Simulation summary

## Ge2ScSb3Se4Te4 (space group C222)
PBE results
volume: 29.4 Å³ per atom

## PtIrGeSi (space group #31)
PBEsol results
volume: 15.1 Å³ per atom

## NbTaNa2S6 (space group #146)
PBE results
volume: 21.8 Å³ per atom

## TaMo (space group Pm-3m)
r²SCAN results
volume: 16.6 Å³ per atom

## SiGe (space group #51)
PBE results
volume: 22.1 Å³ per atom

## 1T-titanium(IV) selenide
PBE+D3(BJ) results
volume: 20.5 Å³ per atom
measured: volume 21.80 Å³/atom (diffraction)

## Pb3SnGe4 (space group #121)
PBEsol results
volume: 30.8 Å³ per atom

## SnTiZrPb3O9 (space group #6)
LDA results
volume: 13.1 Å³ per atom